{"formula": "Mg₃Y₂Si₃N₈", "sg": "#6", "case": "point defect Va_N× (site 4 of 6), supercell size: 32 atoms", "xc": "r2SCAN", "calculated largest gap near EF [eV]": 0.786, "calculated highest occupied to lowest unoccupied eigenvalue gap [eV]": 0.000}
{"formula": "scheelite-type yttrium vanadate", "case": "point defect S_O, site fraction 1/16", "xc": "HSEsol", "calculated largest gap near EF [eV]": 2.841, "calculated highest occupied to lowest unoccupied eigenvalue gap [eV]": 2.841, "observed": "undoped YVO4 (zircon, I41/amd): band gap = 3.8 eV (single crystal, optical absorption and reflectance)"}
{"formula": "UH₂O₄", "sg": "#64", "xc": "HISS", "calculated largest gap near EF [eV]": 5.029, "calculated highest occupied to lowest unoccupied eigenvalue gap [eV]": 5.029}
{"formula": "AgCrO₃F", "sg": "#12", "xc": "DD-RSH-CAM", "calculated largest gap near EF [eV]": 4.169, "calculated highest occupied to lowest unoccupied eigenvalue gap [eV]": 4.169}
{"formula": "Cs2UO4", "sg": "I4/mmm", "xc": "HSE06", "calculated largest gap near EF [eV]": 3.659, "calculated highest occupied to lowest unoccupied eigenvalue gap [eV]": 3.659}
{"formula": "rhombohedral double perovskite Ba₂BiTaO₆", "case": "point defect Hf_Ba, site fraction 1/8", "xc": "HSE06", "calculated largest gap near EF [eV]": 2.575, "calculated highest occupied to lowest unoccupied eigenvalue gap [eV]": 1.712, "observed": "Ba2BiTaO6 (R-3): band gap = 3.2 eV (film, 40 nm, optical absorption)"}
{"formula": "lithium niobite", "sg": "#194", "case": "point defect Na_Li, doped with 25% sodium", "xc": "HSE06", "calculated largest gap near EF [eV]": 2.656, "calculated highest occupied to lowest unoccupied eigenvalue gap [eV]": 2.362}
{"formula": "MgSnC2O6", "sg": "R-3", "case": "Ga substituting for C, 1 in 14", "xc": "PBEsol", "calculated largest gap near EF [eV]": 3.221, "calculated highest occupied to lowest unoccupied eigenvalue gap [eV]": 0.000}
{"formula": "Y₆UO₁₂", "sg": "#148", "case": "point defect Yᵢ×, supercell size: 38 atoms", "xc": "HSE06", "remark": "doubtful", "calculated largest gap near EF [eV]": 1.619}
{"formula": "PtS", "sg": "P42/mmc", "xc": "r2SCAN-L", "calculated largest gap near EF [eV]": 0.538, "calculated highest occupied to lowest unoccupied eigenvalue gap [eV]": 0.538, "observed": "optical gap = 0.8 eV (298 K)"}
{"formula": "Li₁₄P₂N₆O₃", "sg": "#147", "case": "point defect Va_Li× (9-fold site), supercell size: 25 atoms", "xc": "r2SCAN+rVV10", "calculated largest gap near EF [eV]": 4.248, "calculated highest occupied to lowest unoccupied eigenvalue gap [eV]": 0.000}
{"formula": "InSb₅Te₉", "sg": "#156", "xc": "B3LYP", "remark": "doubtful", "calculated largest gap near EF [eV]": 0.616, "calculated highest occupied to lowest unoccupied eigenvalue gap [eV]": 0.616}
{"formula": "Cd5S3Se2", "sg": "Cm", "case": "P substituting for S (site 1 of 2), 1 in 9", "xc": "r2SCAN", "calculated largest gap near EF [eV]": 1.054, "calculated highest occupied to lowest unoccupied eigenvalue gap [eV]": 0.000}
{"formula": "ordered In₀.₅Ga₀.₅P₀.₇₅As₀.₂₅", "sg": "#8", "xc": "DD-r2SCANH", "calculated largest gap near EF [eV]": 1.385, "calculated highest occupied to lowest unoccupied eigenvalue gap [eV]": 1.385}
{"formula": "ordered Hf₀.₅Zr₀.₅O₂", "sg": "#109", "xc": "DD-r2SCANH", "calculated largest gap near EF [eV]": 6.688, "calculated highest occupied to lowest unoccupied eigenvalue gap [eV]": 6.688}
{"formula": "UCu₂P₂O₁₀", "sg": "#12", "case": "point defect Hᵢ×, supercell size: 30 atoms", "xc": "PBEsol", "calculated largest gap near EF [eV]": 0.382, "calculated highest occupied to lowest unoccupied eigenvalue gap [eV]": 0.000}
{"formula": "orthorhombic cadmium metastannate", "xc": "DD-RSH-CAM", "calculated largest gap near EF [eV]": 3.681, "calculated highest occupied to lowest unoccupied eigenvalue gap [eV]": 3.681, "observed": "optical gap = 3.0 eV (at an unstated temperature)"}
{"formula": "V₂Si₂O₇", "sg": "#227", "case": "point defect N_O (next to 2 Si), site fraction 1/28", "xc": "HSE06", "calculated largest gap near EF [eV]": 2.145, "calculated highest occupied to lowest unoccupied eigenvalue gap [eV]": 2.145, "total spin moment ms of the cell [μ_B]": 15, "maximum local spin moment [μ_B]": 1.695}
{"formula": "Ca₂MgAsSb", "sg": "#36", "xc": "HSE06", "calculated largest gap near EF [eV]": 1.659, "calculated highest occupied to lowest unoccupied eigenvalue gap [eV]": 1.659}
{"formula": "ordered W₀.₆Mo₀.₄S₁.₄Se₀.₆", "sg": "#8", "case": "point defect P_S (site 5 of 7), site fraction 1/14", "xc": "HSE06+D3(BJ)", "calculated largest gap near EF [eV]": 0.981, "calculated highest occupied to lowest unoccupied eigenvalue gap [eV]": 0.000}
{"formula": "FrMnSb", "sg": "#129", "xc": "HISS", "calculated largest gap near EF [eV]": 1.458, "calculated highest occupied to lowest unoccupied eigenvalue gap [eV]": 1.458, "maximum local spin moment [μ_B]": 4.702}
{"formula": "stannite-type CuMn₂InSe₄", "sg": "#121", "case": "point defect Mnᵢ×, supercell size: 32 atoms", "xc": "r2SCAN0", "calculated largest gap near EF [eV]": 1.798, "calculated highest occupied to lowest unoccupied eigenvalue gap [eV]": 1.798, "total spin moment ms of the cell [μ_B]": 5, "maximum local spin moment [μ_B]": 4.541}
{"formula": "tavorite-type HFeSO₅", "sg": "#15", "case": "point defect Va_S×, supercell size: 32 atoms", "xc": "HSE06", "remark": "not the ground state", "calculated largest gap near EF [eV]": 1.336, "calculated highest occupied to lowest unoccupied eigenvalue gap [eV]": 0.266, "total spin moment ms of the cell [μ_B]": 18, "maximum local spin moment [μ_B]": 4.201}
{"formula": "zircon scandium orthovanadate", "case": "point defect Y_V, site fraction 1/6", "xc": "M08-HX", "calculated largest gap near EF [eV]": 7.187, "calculated highest occupied to lowest unoccupied eigenvalue gap [eV]": 7.187, "observed": "undoped ScVO4 (I41/amd): optical gap = 3.49 eV (77 K, lowest band of the luminescence excitation spectrum)"}